## VNa2CS [P-6m2]
RPBE results
calculated VBM–CBM gap: 0.00 eV

## Al2PAs [P-4m2]
HSE06 results
calculated VBM–CBM gap: 1.92 eV

## W4CoAl7 [Imm2]
SCAN results
calculated VBM–CBM gap: 0.00 eV

## ZrCuKS3 [Cmcm]
LAK results
calculated VBM–CBM gap: 0.93 eV
expt.: band gap = 1.4 eV (powder, diffuse reflectance)

## W2SeTe3 [P-3m1]
HSE06@PBE results
calculated VBM–CBM gap: 0.97 eV

## lithium indium oxide [I4_1/amd]
GLLB-SC results
calculated VBM–CBM gap: 3.80 eV
expt.: optical gap = 4.0 eV (from a Tauc plot, at an unstated temperature, by diffuse reflectance, on a powder)

## MoZrS4, sheet, biaxial in-plane strain ε = +1%
GFN1-xTB (tight binding) results
calculated VBM–CBM gap: 0.25 eV

## cinnabar-type mercury selenide [P3_121], biaxial ε∥ = +3%, (10-10) plane
GW (G0W0@PBE) results
calculated VBM–CBM gap: 1.14 eV
expt.: unstrained HgSe (F-43m): band gap = 0.0 eV (zero-gap material)

## GeHf2N4 [P2_1/m]
r2SCAN results
calculated VBM–CBM gap: 2.00 eV

## SnCdO2 [P4mm]
rVV10 results
calculated VBM–CBM gap: 0.00 eV

## ZrHfSr2O6 [P2_1/c], biaxially strained by +2.4% in the (001) plane, cell otherwise fixed
HSE06@PBE results
calculated VBM–CBM gap: 5.51 eV

## ZnMgTe2 [P3m1]
PBE0@PBE results
calculated VBM–CBM gap: 2.81 eV